{"compound": "Al4GeHfO10", "space_group": "Amm2", "method": "HSE06", "theoretical band gap [eV]": 5.95}
{"compound": "CuC2N2Te2", "space_group": "P-1", "method": "r2SCAN+D3(BJ)", "density [g/cm³]": 4.285, "mean distance to the nearest neighbour [Å]": 1.502, "lattice constant a [Å]": 3.412, "lattice constant b [Å]": 5.971, "lattice constant c [Å]": 7.359, "mean distance from the Te site to its first shell of neighbours [Å]": 2.015}
{"compound": "calcite CaCO3", "system": "+0.75% (10-10) biaxial strain", "method": "r2SCAN", "volume [Å³ per atom]": 12.4, "observed": "unstrained CaCO3 (R-3c): volume 12.27 Å³/atom (diffraction)"}
{"compound": "Zn3CdBi2P2N8", "space_group": "P1", "method": "PET-MAD-S 1.6 (machine-learned potential)", "volume [Å³ per atom]": 12.8}
{"compound": "Cd4Zn2Se5Te", "space_group": "P3m1", "system": "at 2 GPa", "method": "Stillinger-Weber (force field)", "lowest optical phonon at the zone centre (negative if imaginary) [cm⁻¹]": 32.32}
{"compound": "BaPt4Mg intermetallic", "space_group": "F-43m", "method": "HSE06", "Poisson's ratio (Hill average)": 0.381, "longitudinal speed of sound in a polycrystal [km/s]": 3.649, "transverse speed of sound in a polycrystal [km/s]": 1.602, "elastic Debye temperature [K]": 201.0}
{"compound": "scandium indium sulfide Sc2In2S", "space_group": "R-3m", "system": "uniaxially strained by -1% along [11-20]", "method": "r2SCAN", "volume [Å³ per atom]": 22.5}
{"compound": "aluminum phosphide AlP", "space_group": "P42/mnm", "method": "r2SCAN", "volume [Å³ per atom]": 21.4}
{"compound": "LaIrCu intermetallic", "space_group": "P-6m2", "method": "GAM", "remark": "doubtful: it relaxed to a cell whose proportions differ from the given one's by over 8%", "elastic constant C13 [GPa]": 59.82, "elastic constant C33 [GPa]": 71.47, "elastic constant C44 [GPa]": 31.37, "Drude plasma energy (mean over directions) [eV]": 3.294, "Drude plasma energy (in the basal plane) [eV]": 3.553, "Drude plasma energy (along c) [eV]": 2.702}
{"compound": "Ba5Te3SSe", "space_group": "Cm", "system": "+3.6% shear strain between [001] and [010]", "method": "r2SCAN", "energy relative to the unstrained cell [meV/atom]": 4.364, "shear stress [GPa]": 0.966}
{"compound": "Mg2Al2S3Te2", "space_group": "P-3m1", "method": "r2SCAN+D3(BJ)", "energy of formation [eV per atom]": -1.21}
{"compound": "VMoSSe3", "space_group": "P3m1", "system": "fixed NbMoSSe3 cell", "method": "optB88-vdW", "theoretical band gap [eV]": 0.00}